Q: What does SCAN give for Ru3Rh in Pm-3m?
A: The average DOS within approximately ±0.4 eV of the Fermi level is 0.936 states/eV per atom.

Task: estimate the DFT (PBEsol) result for KBr in Pm-3m.
Answer: volume per atom 30.5 A^3/atom
Experiment gives KBr (Fm-3m) a volume of 35.94 Å³/atom (diffraction).